Simulation summary

BaSr₂MgP₂O (space group I4mm, #107) by MACE-MPA-0 (machine-learned potential) (remark: without LO-TO splitting) -> highest optical phonon frequency at Γ 318 cm⁻¹
Au₃TeO₃F₃ (space group R3, #146) by SevenNet-0 (machine-learned potential) (remark: doubtful: it relaxed to a cell whose proportions differ from the given one's by over 8%; without LO-TO splitting) -> highest optical phonon frequency at Γ 484 cm⁻¹
COS (space group R3m, #160), at 4.5 GPa by r²SCAN+D3(BJ) (remark: without LO-TO splitting) -> highest optical phonon frequency at Γ 2048 cm⁻¹; vs measured: COS (R3m): highest zone-centre phonon = 2004 cm⁻¹ (film, 65 K, infrared transmission at normal incidence)
Co5PdCu2 (space group R3m) by SevenNet-l3i5 (machine-learned potential) (remark: without LO-TO splitting) -> highest optical phonon frequency at Γ 302 cm⁻¹
Sc₄SeS₂ (space group R-3m, #166) by rVV10 (remark: without LO-TO splitting) -> highest optical phonon frequency at Γ 322 cm⁻¹
AuPd₂AgSn₂ (space group P3m1, #156) by HSE06 (remark: without LO-TO splitting) -> highest optical phonon frequency at Γ 154 cm⁻¹
C48H20Cl4 (space group P-1), at 2 GPa by r²SCAN+D3(BJ) (remark: without LO-TO splitting) -> highest optical phonon frequency at Γ 3303 cm⁻¹
LiBa₂O₆Br (space group Fm-3m, #225) by LDA (remark: without LO-TO splitting) -> highest optical phonon frequency at Γ 598 cm⁻¹
C₁₆H₁₀O₄S₁₀ (space group P-1, #2), at 1 GPa by HSE06+D3(BJ) (remark: doubtful: the cell isn't fully relaxed; without LO-TO splitting) -> highest optical phonon frequency at Γ 3218 cm⁻¹
MgHfPtZn (space group P4₂/mmc, #131) by PET-OMAD-S (machine-learned potential) (remark: without LO-TO splitting) -> highest optical phonon frequency at Γ 283 cm⁻¹
Cs₃RhF₆ (space group Fm-3m, #225) by PET-MAD-S 1.6 (machine-learned potential) (remark: without LO-TO splitting) -> highest optical phonon frequency at Γ 531 cm⁻¹
Y₅CoPd₄ (space group P4/mmm, #123) by PET-OMat-S (machine-learned potential) (remark: without LO-TO splitting) -> highest optical phonon frequency at Γ 187 cm⁻¹
Ba₂SrSb₂ (space group P-3m1, #164) by PBEsol (remark: without LO-TO splitting) -> highest optical phonon frequency at Γ 119 cm⁻¹
Ca₂GaSe₄ (space group P2₁/c, #14), at the lattice parameters of Ba₂GaSe₄ by PBEsol (remark: without LO-TO splitting) -> highest optical phonon frequency at Γ 277 cm⁻¹
Nb₂MoNi (space group Fm-3m, #225) by PET-OMat-S (machine-learned potential) (remark: without LO-TO splitting) -> highest optical phonon frequency at Γ 220 cm⁻¹
Ba3Sr3Zn2CdIn3 (space group Imm2) by PET-OMAD-S (machine-learned potential) (remark: without LO-TO splitting) -> highest optical phonon frequency at Γ 109 cm⁻¹
Y₂AuZn₃ (space group P4mm, #99) by HSE06 (remark: without LO-TO splitting) -> highest optical phonon frequency at Γ 166 cm⁻¹
GaAl₄AsSb₄ (space group R3m, #160) by PET-OMAD-S (machine-learned potential) (remark: without LO-TO splitting) -> highest optical phonon frequency at Γ 347 cm⁻¹
Zn₂CdTe₃ (space group Cmc2₁, #36) by PBEsol (remark: without LO-TO splitting) -> highest optical phonon frequency at Γ 183 cm⁻¹
AlTa₂Nb₄ (space group C2/m, #12) by PET-OMat-S (machine-learned potential) (remark: without LO-TO splitting) -> highest optical phonon frequency at Γ 282 cm⁻¹
BaMg₂Si₂O₇ (space group C2/c, #15), +1.5% isotropic strain within the (001) plane by HSE06 (remark: without LO-TO splitting) -> highest optical phonon frequency at Γ 1053 cm⁻¹
C₄H₆Cl₁₀Si₄ (space group P-1, #2), at 2 GPa by r²SCAN+D3(BJ) (remark: without LO-TO splitting) -> highest optical phonon frequency at Γ 3090 cm⁻¹
MoCo3B2 (space group P6/mmm) by PBEsol (remark: without LO-TO splitting) -> highest optical phonon frequency at Γ 779 cm⁻¹
Ba₄YAsO₈ (space group Cmmm, #65) by SevenNet-0 (machine-learned potential) (remark: without LO-TO splitting) -> highest optical phonon frequency at Γ 667 cm⁻¹
Sr₄CaS₅ (space group I4/mmm, #139) by PET-OMat-S (machine-learned potential) (remark: without LO-TO splitting) -> highest optical phonon frequency at Γ 282 cm⁻¹
Au₈Zn₃ (space group C2/m, #12) by PET-OMat-S (machine-learned potential) (remark: without LO-TO splitting) -> highest optical phonon frequency at Γ 147 cm⁻¹
Hf₃Te₂Se (space group R32, #155) by PET-OMat-S (machine-learned potential) (remark: without LO-TO splitting) -> highest optical phonon frequency at Γ 197 cm⁻¹
CdSnSeTe, 2D sheet, biaxial in-plane strain ε = -1% by PET-OMat-S (machine-learned potential) (remark: without LO-TO splitting) -> highest optical phonon frequency at Γ 164 cm⁻¹
ZrMo₂Si₃C₆ (space group P3m1, #156) by PET-OMat-S (machine-learned potential) (remark: without LO-TO splitting) -> highest optical phonon frequency at Γ 795 cm⁻¹
B2 IrAl, at 12 GPa by MACE-MPA-0 (machine-learned potential) (remark: without LO-TO splitting) -> highest optical phonon frequency at Γ 296 cm⁻¹
Mn2FeGe3 (space group Cmmm) by LDA (remark: without LO-TO splitting) -> highest optical phonon frequency at Γ 331 cm⁻¹
Ba₅Sr₃Ca₂Zn₂ (space group I4mm, #107), ordering with I4mm symmetry, 53% of pairs unlike by PET-OMat-S (machine-learned potential) (remark: without LO-TO splitting) -> highest optical phonon frequency at Γ 119 cm⁻¹